Calculated properties

Calculations on CoH4Ti (I41/amd, #141) with r2SCAN meta-GGA yield a largest atomic magnetic moment of 1.56 μB, a magnetization of 0.00 T, a magnitude of the spin polarisation P at the Fermi energy of 0.0 % and an energy gain of the FM state over the most stable alternative spin configuration of -113 meV per magnetic atom.
Calculations on MnO6Sb2 (P-31m, #162) with r2SCAN+U yield a largest atomic magnetic moment of 4.37 μB, a magnetization of 0.00 T and an energy gain of the FM state over the most stable alternative spin configuration of -4 meV per magnetic atom. Measurements on it find a saturation moment per atom of 0.5444 μB (powder, in a saturating field, 2.4 K, pulsed-field magnetisation up to 25 T). Measurements on MnO6Sb2 (P321) find an ordered moment of 4.12 μB (for Mn, 6 K, neutron powder diffraction).
Calculations on L21 HfMnRh2 with DFT (PBEsol) yield a largest atomic magnetic moment of 3.79 μB, a magnetization of 0.90 T, a magnitude of the spin polarisation P at the Fermi energy of 44 % and an energy gain of the FM state over the most stable alternative spin configuration of 32 meV per magnetic atom.
With r2SCAN meta-GGA, we obtain for AuCeSn (P63mc, #186) a largest atomic magnetic moment of 1.04 μB, a magnetization of 0.00 T and an energy gain of the FM state over the most stable alternative spin configuration of -7 meV per magnetic atom.
Calculations on Au2Mn (I4/mmm, #139) with r2SCAN meta-GGA yield a largest atomic magnetic moment of 4.15 μB, a magnetization of 0.98 T and a magnitude of the spin polarisation P at the Fermi energy of 14 %. As measured, it has an ordered moment of 3.5 μB (for Mn) and a saturation moment per atom of 1.16 μB (in a saturating field, field-induced ferromagnetic state, above 20 kOe).
Calculations on CoF2 (P3221, #154) with r2SCAN+U yield a largest atomic magnetic moment of 2.55 μB, a magnetization of 0.00 T and an energy gain of the FM state over the most stable alternative spin configuration of -6 meV per magnetic atom. In the lab, CoF2 (rutile, P42/mnm) shows an ordered moment of 2.57 μB (powder, for Co, neutron diffraction).
Calculations on Ni4O11Sm4 (P-1, #2) with r2SCAN+U (remark: 4f moments left out) yield a largest atomic magnetic moment of 1.50 μB, a magnetization of 0.21 T and an energy gain of the FM state over the most stable alternative spin configuration of 21 meV per magnetic atom.
Calculations on AgMnO3 (R-3) with r2SCAN+U yield a largest atomic magnetic moment of 2.62 μB, a magnetization of 0.42 T, a magnitude of the spin polarisation P at the Fermi energy of 100 % and an energy gain of the FM state over the most stable alternative spin configuration of 40 meV per magnetic atom.
With DFT (PBE), we obtain for CrLiSe2 (I41/amd, #141) a largest atomic magnetic moment of 2.89 μB, a magnetization of 0.46 T, a magnitude of the spin polarisation P at the Fermi energy of 100 % and an energy gain of the FM state over the most stable alternative spin configuration of 24 meV per magnetic atom.
Calculations on B7FeV2 (R-3m, #166) with r2SCAN meta-GGA yield a largest atomic magnetic moment of 1.81 μB, a magnetization of 0.00 T, a magnitude of the spin polarisation P at the Fermi energy of 0.0 % and an energy gain of the FM state over the most stable alternative spin configuration of -20 meV per magnetic atom.
With r2SCAN+rVV10, we obtain for AlMnO6Sb2 (P1, #1) (remark: the magnetic order is undecided) a largest atomic magnetic moment of 3.24 μB, a magnetization of 0.32 T and an energy gain of the FM state over the most stable alternative spin configuration of 0.0 meV per magnetic atom.
With r2SCANh, we obtain for BiFeO6Sr2 (Fm-3m, #225) a largest atomic magnetic moment of 3.92 μB, a magnetization of 0.00 T and an energy gain of the FM state over the most stable alternative spin configuration of -119 meV per magnetic atom.
Calculations on Fe7Mn2Pt3Si8 (Pmmm, #47) with DFT (PBE) yield a largest atomic magnetic moment of 3.58 μB, a magnetization of 0.00 T, a magnitude of the spin polarisation P at the Fermi energy of 0.0 % and an energy gain of the FM state over the most stable alternative spin configuration of -348 meV per magnetic atom.
Calculations on VPdAs (Pnma) with r2SCAN meta-GGA yield a largest atomic magnetic moment of 2.10 μB, a magnetization of 0.00 T, a magnitude of the spin polarisation P at the Fermi energy of 0.0 % and an energy gain of the FM state over the most stable alternative spin configuration of -34 meV per magnetic atom.
With r2SCAN+rVV10, we obtain for Au2Eu3Sb4Zn2 (P-3m1, #164) (remark: the magnetic order is undecided) a largest atomic magnetic moment of 6.89 μB, a magnetization of 0.00 T, a magnitude of the spin polarisation P at the Fermi energy of 0.0 % and an energy gain of the FM state over the most stable alternative spin configuration of -2 meV per magnetic atom.
With DFT (PBE), we obtain for CuMnSb (P4/nmm, #129) a largest atomic magnetic moment of 3.74 μB, a magnetization of 0.00 T, a magnitude of the spin polarisation P at the Fermi energy of 0.0 % and an energy gain of the FM state over the most stable alternative spin configuration of -48 meV per magnetic atom. In the lab, CuMnSb (cubic, F-43m) shows an ordered moment of 3.9 μB (for Mn, 4.2 K).
With r2SCAN+rVV10, we obtain for Br6K2Os (P21/c, #14) a largest atomic magnetic moment of 1.27 μB, a magnetization of 0.00 T and an energy gain of the FM state over the most stable alternative spin configuration of -6 meV per magnetic atom.
Calculations on MoO(PO4) (Cc) with r2SCAN+U yield a largest atomic magnetic moment of 0.43 μB, a magnetization of 0.00 T and an energy gain of the FM state over the most stable alternative spin configuration of -5.7 meV per magnetic atom.
With r2SCAN meta-GGA, we obtain for tetragonal Mn2PtSn a largest atomic magnetic moment of 3.98 μB, a magnetization of 0.00 T, a magnitude of the spin polarisation P at the Fermi energy of 9 % and an energy gain of the FM state over the most stable alternative spin configuration of -188 meV per magnetic atom.
With r2SCAN+rVV10, we obtain for SrEuS2 (P4/mmm) (remark: the magnetic order is undecided) a largest atomic magnetic moment of 6.80 μB, a magnetization of 0.78 T, a magnitude of the spin polarisation P at the Fermi energy of 97 % and an energy gain of the FM state over the most stable alternative spin configuration of 4 meV per magnetic atom.
Calculations on F6FeMn (P2/c, #13) with r2SCAN+U yield a largest atomic magnetic moment of 4.03 μB, a magnetization of 0.00 T and an energy gain of the FM state over the most stable alternative spin configuration of -63 meV per magnetic atom.
Calculations on Eu2N7Si4 (F-43m, #216) with DFT (PBE) yield a largest atomic magnetic moment of 6.72 μB, a magnetization of 0.95 T, a magnitude of the spin polarisation P at the Fermi energy of 100 % and an energy gain of the FM state over the most stable alternative spin configuration of 15 meV per magnetic atom.
Calculations on CrO4P (Imma, #74) with r2SCAN+U yield a largest atomic magnetic moment of 2.44 μB, a magnetization of 0.00 T and an energy gain of the FM state over the most stable alternative spin configuration of -7 meV per magnetic atom. Experiment gives CrO4P (Cmcm) an ordered moment of 2.55 μB (for Cr, give or take 0.1, at 5 K, by neutron diffraction, on a powder).
Calculations on F6NiRb3 (I4/m, #87) with r2SCAN+U yield a largest atomic magnetic moment of 2.22 μB and a magnetization of 0.20 T.
With r2SCAN meta-GGA, we obtain for H2MgMnO4 (Fdd2, #43) a largest atomic magnetic moment of 2.51 μB, a magnetization of 0.00 T and an energy gain of the FM state over the most stable alternative spin configuration of -32 meV per magnetic atom.
Calculations on MnO8V2Zr (C2/m, #12) with r2SCAN+U yield a largest atomic magnetic moment of 4.16 μB, a magnetization of 0.00 T and an energy gain of the FM state over the most stable alternative spin configuration of -3 meV per magnetic atom.
With r2SCAN+rVV10, we obtain for CuNiS6 (Pnn2, #34) a largest atomic magnetic moment of 0.58 μB, a magnetization of 0.00 T, a magnitude of the spin polarisation P at the Fermi energy of 0.0 % and an energy gain of the FM state over the most stable alternative spin configuration of -5 meV per magnetic atom.
Calculations on F5IMnRa2 (Immm, #71) with HSE06 hybrid DFT yield a largest atomic magnetic moment of 4.28 μB, a magnetization of 0.00 T and an energy gain of the FM state over the most stable alternative spin configuration of -7 meV per magnetic atom.
Calculations on H4TiV (I41/amd, #141) with r2SCAN meta-GGA yield a largest atomic magnetic moment of 1.09 μB, a magnetization of 0.29 T, a magnitude of the spin polarisation P at the Fermi energy of 51 % and an energy gain of the FM state over the most stable alternative spin configuration of 39 meV per magnetic atom.
With r2SCAN+U, we obtain for Sr2Fe6O11 (P1) a largest atomic magnetic moment of 3.94 μB, a magnetization of 0.00 T and an energy gain of the FM state over the most stable alternative spin configuration of -280 meV per magnetic atom.
Calculations on SSeU (P4/nmm, #129) with r2SCAN meta-GGA yield a largest atomic magnetic moment of 1.91 μB, a magnetization of 0.00 T and an energy gain of the FM state over the most stable alternative spin configuration of -2.7 meV per magnetic atom. When SSeU (Pnma) is measured, the saturation moment per atom is 0.3633 μB (2 K, SQUID magnetometry).
With r2SCAN+rVV10, we obtain for CoNa2O3 (Cmc21, #36) a largest atomic magnetic moment of 2.80 μB, a magnetization of 0.00 T and an energy gain of the FM state over the most stable alternative spin configuration of -309.4 meV per magnetic atom.